Computed values

[PET-OMat-S (machine-learned potential)] GaVSe4 (space group P-1, #2): volume = 21.4 Å³/atom
[DFT (PBEsol)] Pb2CdSn3S6 (space group C2/m, #12): lattice constant a = 17.73 Å, lattice constant b = 4.087 Å, lattice constant c = 8.168 Å, density = 6.209 g/cm³, mean distance to the nearest neighbour = 2.741 Å, β of the conventional cell = 103.6 °
[DFT (PBEsol)] TiTaO4 (space group C2/m): density of states within about 0.4 eV of the Fermi level = 0.386 states/eV per atom, spin polarisation near the Fermi level = -2.52 %, largest spin moment on one atom = 0.343 μB
[rev-vdW-DF2] BiBr3 (space group P21/c, #14), ε_[010] = -0.5%, uniaxial: longest distance from Bi to its first shell of neighbours = 2.897 Å, mean transverse strain = 0.146 %
[r2SCAN meta-GGA] BaPtHgGa2 (space group I-4m2, #119): density = 9.600 g/cm³, mean distance to the nearest neighbour = 2.831 Å, lattice constant a = 4.743 Å, mean distance from the Hg site to its 4 nearest neighbours = 2.661 Å
[SG4] beta-TeO3: volume = 11.7 Å³/atom; vs expt.: volume = 11.35 Å³/atom (diffraction)
[PET-OMat-S (machine-learned potential)] MgFePdPt (space group Pmma, #51), ordered, space group Pmma, 75% unlike pairs: bulk modulus = 140 GPa
[rVV10] C3H5NSe2 (space group P-1, #2) (remark: doubtful): mean electron effective mass = 1.62 m_e
[HSE06 hybrid DFT] Y2AuIr (space group Fm-3m, #225): density of states within about 0.2 eV of the Fermi level = 0.408 states/eV per atom, mean Fermi velocity = 8.696 10⁵ m/s
[rVV10] Ba2GeTe3 (space group P-3m1) (remark: doubtful: it includes the strain energy of another functional's geometry): formation energy = -1.16 eV/atom
[r2SCAN meta-GGA] Co2PtNi8 (space group C2/m, #12): formation energy = -0.04 eV/atom
[r2SCAN meta-GGA] PtCu3 (space group Pmm2, #25): formation energy = -0.11 eV/atom; vs expt.: PtCu3 (Pm-3m): formation enthalpy = -43.2 kJ/mol